{"formula": "Fe4Ni", "sg": "C2/m", "xc": "PBEsol", "lattice constant a [Å]": 11.61, "lattice constant b [Å]": 3.976, "lattice constant c [Å]": 2.429, "density [g/cm³]": 8.430, "mean distance to the nearest neighbour [Å]": 2.421, "β of the conventional cell [°]": 97.75}
{"formula": "thallium antimony ditelluride", "sg": "#166", "measured": "volume = 32.93 Å³/atom (diffraction)", "xc": "PBE", "volume [Å³/atom]": 34.8}
{"formula": "6R-PbI2", "sg": "R-3m", "case": "sheet, 1 layer", "xc": "PBE+D3(BJ)", "cleavage energy [J/m2]": 0.19}
{"formula": "AgGaNBr", "sg": "R3m", "xc": "LDA", "remark": "doubtful: it includes the strain energy of another functional's geometry", "formation energy [eV/atom]": -0.36}
{"formula": "MoSi2-type Hf2Cu", "case": "neutral copper vacancy, simulation box of 27 atoms", "xc": "r2SCAN", "density of states within about 0.4 eV of the Fermi level [states/eV per atom]": 0.550}
{"formula": "GaS", "sg": "R-3m", "case": "sheet, 1 layer", "xc": "PBE+D3(BJ)", "electron affinity [eV]": 3.72}
{"formula": "ScInO3", "sg": "#155", "xc": "MACE-MPA-0+D3(BJ) (machine-learned potential)", "volume [Å³/atom]": 12.4}
{"formula": "Sc2PCl2I", "case": "bromine-on-iodine substitution in a sheet, substituted fraction x = 1/4", "xc": "HSE06", "electron affinity [eV]": 3.12}